Calculated properties

perovskite NiNdO3 (Pnma) | r2SCAN meta-GGA | volume: 11 Å³ per atom [experimental value: volume = 11.04 Å³/atom (diffraction)]
monoclinic AlRb3O3 (C2/m) | r2SCAN meta-GGA | volume: 19 Å³ per atom
hexagonal VB2 | r2SCAN meta-GGA | volume: 8 Å³ per atom [experimental value: volume = 7.93 Å³/atom (295 K, diffraction)]
Al7C3N3 (P63mc) | r2SCAN meta-GGA | volume: 11 Å³ per atom [experimental value: volume = 10.99 Å³/atom (diffraction)]